DFT results

1. C15 LuFe₂: MS2 spin moment of lutetium 0.26 Bohr magnetons, spin moment of iron 1.86 Bohr magnetons; vs experiment: ordered moment 1.69 μB (polycrystal, for Fe, 4.2 K, 57Fe spin-echo NMR)
2. hexagonal close-packed lutetium: PBE spin moment of lutetium 0.00 Bohr magnetons